Calculations on SnSSe (space group P-6m2, no. 187) with PBE+D3(BJ) yield a cell volume per atom of 23 Å3/atom. Calculations on AlGaAsSb (space group Pmm2, no. 25) with SevenNet-0 (machine-learned potential) yield a cell volume per atom of 27 Å3/atom. Calculations on Au5AgSn6 (space group P-3m1) with SevenNet-0 (machine-learned potential) yield a B0 of 67 GPa. With DFT (PBE), we obtain for Mo2NbTaP4 (space group Imm2, no. 44) ((100)-plane biaxial strain: -0.8%) a cell volume per atom of 15 Å3/atom. With PBE+U, we obtain for Nd2Eu3Sb3 (space group P6_3/mcm, no. 193) a cell volume per atom of 33 Å3/atom. Calculations on Ga5Al3N8 (space group Pmm2, no. 25) with HSE06@PBE yield a calculated direct band gap of 2.691 eV. Calculations on B6N5P (space group R3, no. 146) ((0001)-plane biaxial strain: -1.2%) with GLLB-SC yield an electron effective mass of 0.42 mₑ. With MS2, we obtain for S2MoO9 (space group Cmmm, no. 65) an average DOS within approximately ±0.4 eV of the Fermi level of 0.196 states/eV per atom. Calculations on Zr2YNaO6 (space group Amm2, no. 38) (at 1.5 GPa) with PET-OMat-S (machine-learned potential) yield a cell volume per atom of 14 Å3/atom. Calculations on Au3Ag3Sn2 (space group Pm) with PET-OMat-S (machine-learned potential) yield a formation energy per atom of -0.1 eV per atom. With DFT (PBE), we obtain for TiSiC2 (space group Cm, no. 8) (at 1.5 GPa) a cell parameter a of 36.76 angstrom, a lattice constant b of 3.200 angstrom, a c of 5.592 angstrom, a density of 3.537 g/cc, an average nearest-neighbor distance of 1.926 angstrom and a distance from titanium to the closest atom in its first coordination shell of 1.977 angstrom. With DFT (PBEsol), we obtain for Al6As2PSb3 (space group Cm, no. 8) (under +1.5% shear between [100] and [010]) an electron effective mass of 0.11 mₑ. Calculations on InSc5N6 (space group C2/m, no. 12) with DFT (PBEsol) yield a calculated electronic band gap of 0.3 eV. As measured, Cr2O3 (R-3c) has an ordered moment of 2.8 μB (for Cr, 4.2 K). Calculations on Cr2O3 (space group R-3c) with DFT (PBEsol) yield a largest atomic spin magnetic moment of 2.522 Bohr magnetons. Calculations on GaPt (space group P4/mmm, no. 123) with DFT (PBE) yield a cell volume per atom of 15 Å3/atom. Calculations on InAl7N8 (space group P4/mmm) (+3% biaxial strain in the (001) plane, other dimensions held) with PBE+D3(BJ) yield a calculated electronic band gap of 2.2 eV. With HSE06@PBE, we obtain for TlNbC2 (space group P63mc) a calculated electronic band gap of 0.8 eV. With DFT (PBEsol), we obtain for NiFe3B2 (space group Fmm2, no. 42) a net magnetic moment μ of 1.0 Bohr magnetons per atom. Calculations on SnGe3TeSe3 (space group Pm, no. 6) with rVV10 yield a distance from tellurium to the closest atom in its first coordination shell of 2.804 angstrom and a longest center-to-vertex distance in the Te coordination polyhedron of 2.868 angstrom. Calculations on TiHf2C3 (space group P-3m1, no. 164) ((0001)-plane biaxial strain: -1.5%) with DFT (PBE) yield an average DOS within approximately ±0.2 eV of the Fermi level of 0.146 states/eV per atom, a total energy per atom referenced to zero strain of 9.263 meV per atom and a half-trace of the in-plane stress tensor (compression negative) of -8.305 GPa. With PBE+D3(BJ), we obtain for Cd2SeTe (space group P3m1, no. 156) ((0001)-plane biaxial strain: +2.4%) a total energy per atom referenced to zero strain of 7.823 meV per atom and a half-trace of the in-plane stress tensor (compression negative) of 1.619 GPa. With rev-vdW-DF2, we obtain for AlGaBN3 (space group Cm, no. 8) a formation energy per atom of -0.6 eV per atom. Calculations on ZnMg5 (space group P2/m, no. 10) with LAK (remark: doubtful) yield an average DOS within approximately ±0.4 eV of the Fermi level of 0.302 states/eV per atom. With PBE+D3(BJ), we obtain for trigonal Se (space group P3221) a lowest zone-center optical phonon frequency (negative if imaginary) of 125.4 1/cm. Measurements on YbSe (Fm-3m) find a volume of 26.09 Å³/atom (diffraction). Calculations on rock-salt YbSe (space group Fm-3m) with TPSS yield a cell volume per atom of 26 Å3/atom. With DFT (PBEsol), we obtain for Tl2ClI (space group R-3m, no. 166) (at the lattice parameters of K2ClI) a lowest zone-center optical phonon frequency (negative if imaginary) of 34.61 1/cm. Calculations on ZrGeSi2O8 (space group C2/m, no. 12) ((001) plane strained biaxially by +2.4%, remaining dimensions unchanged) with DFT (PBE) yield a calculated electronic band gap of 2.7 eV. Calculations on Zn3SSe2 (space group P3m1, no. 156) with DFT (PBE) yield a cell volume per atom of 22 Å3/atom. In the lab, LaB6 (Pm-3m) shows a highest zone-centre phonon of 1262 cm⁻¹ (single crystal, A1g mode, highest of the Raman-active modes, Raman scattering). Calculations on LaB6 (space group Pm-3m) with CHGNet 0.3.0 (machine-learned potential) (remark: without LO-TO splitting) yield a highest optical phonon frequency at Γ of 1151 1/cm. With DFT (PBEsol), we obtain for CrAuS2 (space group R-3m, no. 166) (remark: not the ground state) a net magnetic moment μ of 0.8 Bohr magnetons per atom. With HSE03, we obtain for Ti2PbBaO6 (space group P4/mmm, no. 123) a calculated electronic band gap of 2.9 eV. Calculations on WMo4As4P (space group Cm) (+2.4% biaxial strain in the (001) plane) with DFT (PBEsol) yield a cell parameter a of 14.73 angstrom, a lattice constant b of 3.371 angstrom, a c of 6.494 angstrom, a density of 9.320 g/cc, an average nearest-neighbor distance of 2.497 angstrom and a distance from phosphorus to the closest atom in its first coordination shell of 2.438 angstrom.